First-principles data

Task: estimate the r²SCAN result for 14H-SiC (-0.8% axial strain in the [1-100] direction).
Answer: lattice constant a 3.061 Å, lattice constant c 35.25 Å, density 3.243 g/cm³, mean distance to the nearest neighbour 1.876 Å, shortest distance from C to its first shell of neighbours 1.876 Å and longest distance from C to its first shell of neighbours 1.892 Å
As measured, unstrained SiC (P3m1) has a = 3.08, c = 35.277 Å (diffraction). As measured, unstrained SiC (α, P63mc) has a density of 3220 kg/m³ (298 K).

Q: What does GGA-PBEsol give for elpasolite cesium silver indium chloride (-1% uniaxial strain along [111])?
A: The lattice constant a is 10.37 Å, the density is 4.176 g/cm³, the mean distance to the nearest neighbour is 2.766 Å, the shortest distance from Ag to its first shell of neighbours is 2.655 Å, the longest distance from Ag to its first shell of neighbours is 2.655 Å and the mean transverse strain is 0.350 %.
When unstrained Cs2AgInCl6 (cubic double perovskite (elpasolite), Fm-3m) is measured, a = 10.47 Å (300 K, powder XRD).

Q: What does GGA-PBE give for Ru3C in Cmcm (at 6 GPa)?
A: The lattice constant a is 2.743 Å, the lattice constant b is 8.937 Å, the lattice constant c is 7.542 Å, the density is 11.33 g/cm³, the mean distance to the nearest neighbour is 2.090 Å and the mean distance from the Ru site to its 2 nearest neighbours is 2.093 Å.

Q: What does GGA-PBE give for Nb6AsP5 in Cm?
A: The lattice constant a is 11.97 Å, the lattice constant b is 3.369 Å, the lattice constant c is 10.07 Å, the density is 6.704 g/cm³, the mean distance to the nearest neighbour is 2.542 Å and the β of the conventional cell is 106.3 °.

Q: What does GGA-PBEsol give for ordered Sn<sub>0.75</sub>Ge<sub>0.25</sub>O<sub>2</sub> in P2, monoclinic (+1% axial strain in the [010] direction)?
A: The lattice constant a is 4.627 Å, the lattice constant b is 5.709 Å, the lattice constant c is 5.133 Å, the density is 6.820 g/cm³, the mean distance to the nearest neighbour is 1.967 Å and the shortest distance from O to its first shell of neighbours is 1.890 Å.

Q: What does DFT-LDA give for HMnO2 in P21/c (+1.5% uniaxial strain along [100])?
A: The lattice constant a is 5.114 Å, the lattice constant b is 4.703 Å, the lattice constant c is 5.031 Å, the density is 5.303 g/cm³, the mean distance to the nearest neighbour is 1.372 Å and the shortest distance from O to its first shell of neighbours is 1.165 Å.
When unstrained HMnO2 (manganite, P21/c) is measured, the density is 4.33 g/cm³ (from specific gravity).

Q: What does GGA-PBEsol give for NbW<sub>6</sub>MoPt<sub>4</sub> in Pm, monoclinic?
A: The lattice constant a is 4.740 Å, the lattice constant b is 4.476 Å, the lattice constant c is 8.805 Å, the density is 18.42 g/cm³, the mean distance to the nearest neighbour is 2.677 Å and the β of the conventional cell is 90.23 °.

Task: estimate the GGA-PBE result for Ga3AlAs2Sb2 in P3m1.
Answer: lattice constant a 4.218 Å, lattice constant c 13.91 Å, density 4.878 g/cm³ and mean distance to the nearest neighbour 2.546 Å

Task: estimate the rev-vdW-DF2 result for VSn2S6 in P-3m1.
Answer: lattice constant a 3.567 Å, lattice constant c 17.27 Å, density 4.197 g/cm³, mean distance to the nearest neighbour 2.519 Å, shortest distance from Sn to its first shell of neighbours 2.562 Å and longest distance from Sn to its first shell of neighbours 2.562 Å

Task: estimate the GGA-PBEsol result for BaCo<sub>2</sub>CN in Fmmm, orthorhombic.
Answer: lattice constant a 8.544 Å, lattice constant b 8.595 Å, lattice constant c 9.031 Å, density 5.633 g/cm³, mean distance to the nearest neighbour 2.045 Å and shortest distance from Ba to its first shell of neighbours 3.197 Å

Task: estimate the GGA-PBEsol result for scrutinyite (PbO<sub>2</sub>).
Answer: lattice constant a 5.072 Å, lattice constant b 5.929 Å, lattice constant c 5.480 Å, density 9.640 g/cm³, mean distance to the nearest neighbour 2.145 Å and shortest distance from Pb to its first shell of neighbours 2.145 Å
In experiments on it, a = 4.947, b = 5.951, c = 5.497 Å (diffraction, on the paper's own axes) and the density is 9530 kg/m³ (α).

Q: What does GGA-PBEsol give for GeSi3O8 in C2/m (-0.75% biaxial strain in the (100) plane)?
A: The lattice constant a is 8.551 Å, the lattice constant b is 5.433 Å, the lattice constant c is 4.223 Å, the density is 4.822 g/cm³, the mean distance to the nearest neighbour is 1.772 Å and the shortest distance from Si to its first shell of neighbours is 1.757 Å.

Task: estimate the GGA-PBE result for Sm<sub>3</sub>Ni<sub>2</sub>Cd in Fd-3m, cubic.
Answer: lattice constant a 12.99 Å

Task: estimate the r²SCAN result for ZrHfO4 in P21/m (at 6 GPa).
Answer: lattice constant a 6.238 Å, lattice constant b 3.557 Å, lattice constant c 6.238 Å, density 8.550 g/cm³, mean distance to the nearest neighbour 2.059 Å and mean distance from the Hf site to its 6 nearest neighbours 2.142 Å

Q: What does DFT-LDA give for Fe<sub>3</sub>Pt in Pm-3m, cubic (remark: doubtful)?
A: The lattice constant a is 3.528 Å, the density is 13.72 g/cm³ and the mean distance to the nearest neighbour is 2.494 Å.
As measured, it has a = 3.72 Å.

Task: estimate the GGA-PBE result for NbVO5 in Cc (+4.5% uniaxial strain along [001]).
Answer: lattice constant a 12.31 Å, lattice constant b 4.805 Å, lattice constant c 5.840 Å, density 4.433 g/cm³, mean distance to the nearest neighbour 1.776 Å and shortest distance from Nb to its first shell of neighbours 1.814 Å

Task: estimate the GGA-PBEsol result for Ti2RuAlO6 in C2/m (at 12 GPa).
Answer: lattice constant a 5.771 Å, lattice constant b 4.885 Å, lattice constant c 7.273 Å, density 5.193 g/cm³, mean distance to the nearest neighbour 1.854 Å and mean distance from the Ti site to its first shell of neighbours 1.941 Å

Task: estimate the GGA-PBEsol result for La2PbHfO6 in R-3 (at 3 GPa).
Answer: lattice constant a 6.104 Å, lattice constant c 14.32 Å, density 8.188 g/cm³ and mean distance to the nearest neighbour 2.158 Å

Q: What does GGA-PBE give for Ni<sub>4</sub>FeRu<sub>3</sub> in R-3m, rhombohedral (at p = 5 GPa)?
A: The lattice constant a is 5.141 Å, the lattice constant c is 12.57 Å, the density is 10.28 g/cm³, the mean distance to the nearest neighbour is 2.568 Å, the shortest distance from Ru to its first shell of neighbours is 2.568 Å and the longest distance from Ru to its first shell of neighbours is 2.570 Å.

Task: estimate the GGA-PBE result for ZnFeNiO<sub>4</sub> in Imma, orthorhombic (-1% (100) biaxial strain).
Answer: lattice constant a 5.859 Å, lattice constant b 5.768 Å, lattice constant c 8.279 Å, density 5.790 g/cm³, mean distance to the nearest neighbour 1.918 Å and shortest distance from Ni to its first shell of neighbours 1.973 Å

Q: What does GGA-PBEsol give for ordered CsPbCl<sub>1.5</sub>I<sub>0.5</sub>Br in Pmm2, orthorhombic (+1% (001) biaxial strain)?
A: The lattice constant a is 5.632 Å, the lattice constant b is 6.145 Å, the lattice constant c is 11.54 Å, the density is 4.460 g/cm³, the mean distance to the nearest neighbour is 3.074 Å and the shortest distance from Pb to its first shell of neighbours is 2.793 Å.

Task: estimate the GGA-PBE result for MgZn<sub>6</sub>Se<sub>7</sub> in R3m, rhombohedral (+1.6% (0001) biaxial strain).
Answer: lattice constant a 4.145 Å, lattice constant c 69.40 Å, density 4.676 g/cm³, mean distance to the nearest neighbour 2.494 Å, shortest distance from Se to its first shell of neighbours 2.483 Å and longest distance from Se to its first shell of neighbours 2.601 Å

Task: estimate the GGA-PBEsol result for Li<sub>2</sub>SrGa<sub>2</sub> in I4/mmm, tetragonal.
Answer: lattice constant a 4.795 Å, lattice constant c 9.287 Å, density 3.747 g/cm³ and mean distance to the nearest neighbour 2.690 Å

Q: What does GGA-PBEsol give for RuNiSi<sub>2</sub> in P2<sub>1</sub>, monoclinic (-2% (001) biaxial strain)?
A: The lattice constant a is 4.468 Å, the lattice constant b is 4.510 Å, the lattice constant c is 4.650 Å, the density is 7.653 g/cm³, the mean distance to the nearest neighbour is 2.352 Å and the shortest distance from Ni to its first shell of neighbours is 2.370 Å.